PBEsol gives GeSiO4 in No. 119 a CBM effective mass of 0.38 m_0. PBE gives Mo3Fe3Al2C2 in No. 115 (at 4 GPa) a volume strain εV of -1.814 %. Measurements on unstrained Te (hexagonal, P3121) find a = 4.457, c = 5.927 Å. Measurements on unstrained Te (hexagonal-rhombohedral, P3121) find a density of 6.24 g/cm³ (293 K). PBEsol gives trigonal tellurium (-1.6% [1-100] uniaxial strain) an a of 4.267 angstrom, a c lattice constant of 5.988 angstrom, a ρ of 6.665 g/cm³, a nearest-neighbor distance averaged over all atoms of 2.912 angstrom, a shortest bond length from Te to its first coordination sphere of 2.912 angstrom and a largest Te–ligand distance in the first coordination shell of 2.917 angstrom. vdW-DF gives MoZrN2 in No. 123 a lowest optical phonon frequency at Γ (imaginary shown as negative) of -120.0 1/cm. vdW-DF-C09 predicts that IrCo2Ni in No. 25 has a volume per atom of 11.5 Å^3/atom. PBE gives NiSi2 in Fm-3m a mean density of states in a window of roughly ±0.2 eV centred on EF of 0.303 states/eV per atom and an average electron speed at the Fermi level of 6.960 10⁵ m/s. In experiments on PbTiO3 (P4mm), the electronic permittivity is 7 (300 K) and the refractive index is 2.668 (ceramic, at 633 nm, 300 K, ellipsometry). PBEsol predicts that tetragonal lead(II) titanate in No. 99 has a ⟨ε∞⟩ of 6.213, a direction-averaged n(0) of 2.493 and a ne − no of -0.060. MS2 gives rock-salt vanadium(III) nitride a mean density of states in a window of roughly ±0.2 eV centred on EF of 0.760 states/eV per atom.